CaTlO6I (space group No. 149)
functional: DFT-r2SCAN
average electron effective mass: 0.42 m0

YAlI4 (space group No. 12)
functional: HSEsol+SOC
computed band-gap energy: 1.0 eV

Ni2In-type calcium fluoride
functional: DFT-HSE06
computed smallest direct gap: 8.321 eV
experiment: CaF2 (Fm-3m): smallest direct gap 12.1 eV (far-UV reflectance)

TiNiSi4 (space group P4/mmm), +0.8% biaxial strain in the (100) plane
functional: SCAN+rVV10
DOS within ~0.2 eV of EF: 0.348 states/eV per atom
strain energy: 1.995 meV per atom
average in-plane normal stress (+ tensile, − compressive): 2.511 GPa

Zr2B (space group No. 160)
functional: HSE12s
computed band-gap energy: 0.0 eV

Mg6CdO7 (space group No. 139)
functional: SevenNet-0 (machine-learned potential)
bulk modulus: 149 GPa

In4Au4BiSb3 (space group No. 215)
functional: DFT-PBEsol
V/N: 25 Å3/atom

zinc orthovanadate (Zn3V2O8) (space group No. 2)
functional: DFT-HSE06
computed band-gap energy: 4.3 eV
experiment: Zn3V2O8 (Cmce): band gap 2.96 eV (powder, UV-vis absorption edge with integrating sphere)

Ca6HfO8 (space group No. 225)
functional: DFT-HSE06
computed smallest direct gap: 5.847 eV

Cd2Zr3O8 (space group No. 12), -2.4% uniaxial strain along [001]
functional: DFT-PBEsol
computed smallest direct gap: 3.463 eV

NaAgCdS2 (space group No. 156)
functional: r²SCAN+D3(BJ)
computed band-gap energy: 0.3 eV

Au5Pd (space group No. 155)
functional: DFT-PBEsol
DOS within ~0.2 eV of EF: 0.315 states/eV per atom

CuAgGa4As2Te4 (space group No. 21)
functional: DFT-HSE06
computed band-gap energy: 0.7 eV

ordered HgS0.8Se0.2 (space group No. 160)
functional: Stillinger-Weber (force field)
elastic stiffness c44: 20.71 GPa
Poisson's ratio (Hill): 0.342
speed of sound (longitudinal, polycrystalline): 3.492 km/s
vt (polycrystal): 1.713 km/s
θD from elastic constants: 194.1 K

BeCd3ZnTe5 (space group No. 160)
functional: DFT-PBEsol
θD from elastic constants: 186.7 K

calcium pyrotantalate (Ca2Ta2O7) (space group No. 227), -4.5% uniaxial strain along [111]
functional: DFT-PBEsol
strain energy: 22.58 meV per atom
stress along the uniaxial loading direction (positive for tension): -12.43 GPa

Co4Ni5PtCu2 (space group I4/mmm)
functional: DFT-PBEsol
DOS within ~0.4 eV of EF: 1.010 states/eV per atom
electron spin polarization in an energy window around EF: -57.70 %
GH: 108.1 GPa
Hill Young's modulus EH: 279.5 GPa
highest Γ-point phonon frequency of the simulation cell: 289.3 1/cm
largest local magnetic moment (spin contribution): 1.748 Bohr magnetons

Hf2GaSb3 (space group P-4m2)
functional: DFT-r2SCAN
V/N: 22 Å3/atom

VSnS3Te (space group P3m1)
functional: r²SCAN+D3(BJ)
magnetization M: 0.2 μB per atom

ordered MgS0.5Se0.5 (space group No. 122), -1% biaxial strain in the (001) plane
functional: DFT-PBEsol
strain energy: 0.699 meV per atom
average in-plane normal stress (+ tensile, − compressive): -0.460 GPa

ordered Sn0.5Ge0.5 (space group No. 166), -2% biaxial strain in the (0001) plane
functional: DFT-PBEsol
DOS within ~0.2 eV of EF: 0.189 states/eV per atom
average Fermi velocity: 5.914 10⁵ m/s
strain energy: 7.483 meV per atom
average in-plane normal stress (+ tensile, − compressive): -2.005 GPa

ordered GaTe0.5S0.5 (space group No. 186), +2.4% biaxial strain in the (0001) plane, other dimensions held
functional: MACE-MPA-0+D3(BJ) (machine-learned potential)
strain energy: 7.757 meV per atom
average in-plane normal stress (+ tensile, − compressive): 1.932 GPa

Au2PdSn (space group No. 119)
functional: DFT-PBEsol
orientationally averaged ρλ figure of merit: 10.60 10⁻¹⁶ Ω m²
in-plane ρλ product: 9.894 10⁻¹⁶ Ω m²
product of resistivity and electron mean free path along the c direction: 12.37 10⁻¹⁶ Ω m²
Poisson's ratio (Hill): 0.437
speed of sound (longitudinal, polycrystalline): 3.399 km/s
vt (polycrystal): 1.136 km/s

Sr2CaRuO6 (space group No. 87)
functional: DFT-r2SCAN
remark: without LO-TO splitting
top zone-centre optical mode: 753 1/cm

Ta3V2W (space group Cmmm), on the lattice of Ta3Nb2W
functional: PET-MAD-S 1.6 (machine-learned potential)
lowest optical phonon frequency at Γ (imaginary shown as negative): 84.56 1/cm

TiPtSi (space group No. 216), +1% biaxial strain in the (110) plane
functional: DFT-r2SCAN
density: 8.796 g/cm3
average nearest-neighbour interatomic distance: 2.543 Å
shortest Ti–X distance (X in the first shell): 2.545 Å
longest center-to-vertex distance in the Ti coordination polyhedron: 2.559 Å
out-of-plane strain ε⊥ for the (110) orientation: -0.816 %

ScAlCO (space group No. 186), +0.8% uniaxial strain along [1-100]
functional: PET-MAD-S 1.6 (machine-learned potential)
strain energy: 0.724 meV per atom
stress along the uniaxial loading direction (positive for tension): 2.406 GPa

ordered Si0.75Ge0.25O2 (space group No. 1)
functional: DFT (LDA)
remark: doubtful: it includes the strain energy of another functional's geometry
ΔH_mix relative to GeO2 (C2) and SiO2 (C2): 8.021 meV per atom

WRuNi2 (space group No. 123)
functional: DFT-r2SCAN
DOS within ~0.2 eV of EF: 0.670 states/eV per atom
average Fermi velocity: 2.966 10⁵ m/s
isotropically averaged Drude plasma energy: 4.291 eV
in-plane Drude plasma frequency: 4.215 eV
ωp ∥ c: 4.440 eV
orientationally averaged ρλ figure of merit: 11.39 10⁻¹⁶ Ω m²

SrCuAs (space group No. 187)
functional: DFT-PBEsol
V/N: 22 Å3/atom

Zr2N (space group P42/mnm), on the lattice of Ti2N
functional: DFT-HSE06
DOS within ~0.2 eV of EF: 0.372 states/eV per atom

ordered Ta0.5Nb1.5Sn (space group No. 38)
functional: DFT-PBEsol
lowest optical phonon frequency at Γ (imaginary shown as negative): 94.26 1/cm